RbCON4H (P-1): theory against experiment

### Volume
| source | value | notes |
|---|---|---|
| DFT (r2SCAN) | 13.99 Å³/atom | calculated |
| lab | 14.21 Å³/atom | 298 K, diffraction |